Computed values

When tetragonal AlPS4 (I-4) is calculated with LDA, the bulk modulus is 31 GPa. When Hg6S2Te3Se (P1) is calculated with PET-MAD-S 1.6 (machine-learned potential), the bulk modulus is 45 GPa. As measured, MgGeO3 (R-3) has a bulk modulus of 180 GPa (single crystal, high-pressure single-crystal X-ray diffraction). When rhombohedral MgGeO3 (R32) is calculated with PET-OMAD-S (machine-learned potential), the bulk modulus is 181 GPa. When trigonal YAlN2 (P3m1) is calculated with PBEsol, the bulk modulus is 138 GPa.